Simulation summary

With r2SCAN, we obtain for CdRbAsO4 [R-3] a V/N of 17.8 A^3/atom. Experiment gives C2H6N3O4PS (Cc) a volume of 10.65 Å³/atom (120 K, diffraction). Calculations on C2H6N3O4PS [Cc] with r²SCAN+rVV10 yield a V/N of 10.4 A^3/atom. Calculations on GaRuSr [P4/nmm] with r2SCAN yield a V/N of 23.8 A^3/atom. Calculations on AlIr2Sc [Fm-3m] with r2SCAN yield a V/N of 14.9 A^3/atom. With r2SCAN, we obtain for Pb8Zr5Ti3O24 [Pm] a V/N of 14.0 A^3/atom. With r2SCAN, we obtain for FeSbAs [P21/c] a V/N of 18.4 A^3/atom. With r2SCAN, we obtain for CuRuSc2 [P4/mmm] a V/N of 16.5 A^3/atom. With r²SCAN+rVV10, we obtain for C7H14N4O3 [P-1] a V/N of 8.1 A^3/atom.